DFT results

## AlN in F-43m, -0.75% uniaxial strain along [111]
GW (G0W0 from PBE) results
computed band gap: 4.67 eV
measured: unstrained AlN (zinc blende, F-43m): band gap = 5.34 eV (indirect)

## tetragonal yttrium scandium indium nitride Y₂Sc₄InN₇ in #107
vdW-DF2 results
computed band gap: 0.26 eV

## trigonal LiAgB₂H₈ in #156
PBE0@PBE results
computed band gap: 5.77 eV

## trigonal copper gallium aluminum oxide Cu₂GaAlO₄ in #164
SCAN results
computed band gap: 1.64 eV
measured: CuAl0.5Ga0.5O2 (alloy, R-3m): band gap = 2.84 eV (optical absorption)

## GaP in R-3m
GW (G0W0 from PBE) results
computed band gap: 1.28 eV
measured: GaP (phase not stated): band gap = 2.24 eV (indirect, fundamental absorption edge)

## orthorhombic Ga₂PAs in #35, under uniaxial strain of -3% in the [100] direction, other dimensions fixed
HSE06@PBE results
computed band gap: 1.78 eV
measured: unstrained GaP0.5As0.5 (alloy, F-43m): band gap = 2.05 eV

## rhombohedral GeSi₉ in #160, +3% biaxial strain parallel to (0001), zero out-of-plane strain
PBEsol results
computed band gap: 0.35 eV

## trigonal MgCdSSe in #156, under biaxial strain of -1.6% in the (10-10) plane
GW (G0W0 from PBE) results
computed band gap: 2.34 eV

## orthorhombic Fe-Co compound Fe₃Co₇ in #38, +2% biaxial strain parallel to (001), zero out-of-plane strain
PBEsol results
computed band gap: 0.00 eV

## monoclinic Bi₄PO₄I in #12
PBEsol results
computed band gap: 0.26 eV

## CsKBr2 in P-3m1, +1.5% biaxial strain in the (0001) plane, other dimensions held
HSE06+D3(BJ) results
computed band gap: 5.50 eV

## orthorhombic gallium indium antimonide Ga₃In₂Sb₅ in #44
r2SCAN results
computed band gap: 0.21 eV
measured: Ga0.6In0.4Sb (alloy, F-43m): band gap = 0.4 eV (polycrystal, 300 K, electrical and optical)

## rhombohedral InBSb₂ in #160
r²SCAN+D3(BJ) results
computed band gap: 0.00 eV

## Sn2SeO3 in R-3m
HSE06@PBE results
computed band gap: 2.67 eV

## tetragonal aluminum orthovanadate in #119, under biaxial strain of -0.5% in the (100) plane
PBE0 results
computed band gap: 2.34 eV

## Pt3NiAl4 in R3
r2SCAN results
computed band gap: 0.00 eV